DFT results

compound  symmetry  functional  remark  result  experiment
Te4 Zr5  I4/m  r²SCAN+rVV10  -  V/N 25.1 Å³ per atom  volume = 24.74 Å³/atom (293 K, diffraction)
Ho2 Ni2 Pb1  Cmmm  DFT-r2SCAN  4f levels left out  calculated E_gap 0.00 eV  -
GaSe, doped with 10^17.4 cm⁻³ Cd, grown at 750 °C with anion share 1  -  VASP (PBEsol)  in holes, at the solubility limit  base-10 logarithm of the doping limit per cm³ 17.78  -
Li2 Te3 Th1  C2/m  r²SCAN+rVV10  -  V/N 32.8 Å³ per atom  -